First-principles data

PET-OMAD-S (machine-learned potential) gives hexagonal ordered Si0.5Ge0.5 (P63/mmc, #194) a total energy with respect to the Cm structure of 258.9 meV per atom. PBE gives tetragonal manganese sulfide (I-4m2, #119) (ε_biax = -1.5% in the (001) plane) a largest single-site spin moment (m_max) of 3.999 Bohr magnetons, a ΔE vs. the undeformed cell of 1.769 meV per atom and an average of the two in-plane principal stresses (tension taken as positive) of -0.877 GPa. In experiments on unstrained MnS (Fm-3m), the ordered moment is 4.54 μB (for Mn, at 4.2 K, by neutron diffraction). PBE+D3(BJ) predicts that Ag2In (Amm2) has a DOS within ~0.2 eV of E_F of 0.301 states/eV per atom. PBE gives Rh2O3(III)-type indium oxide a mean atomic volume of 13.1 Å3/atom. As measured, In2O3 (R-3c) has a volume of 12.61 Å³/atom (diffraction).